Simulation summary

When CoSi (P213) is measured, the C44 is 118.5 GPa (single crystal, 6.5 K, sound velocities). When B20 cobalt monosilicide (No. 198) is calculated with vdW-DF2, the C33 is 266 GPa, the C44 is 96.1 GPa and the C66 is 96.1 GPa. Measurements on BaTi5O11 (P21/c) find a volume of 11.77 Å³/atom (diffraction). When BaTi5O11 (P21/c) is calculated with GGA-PBE, the volume is 12.2 Å^3/atom.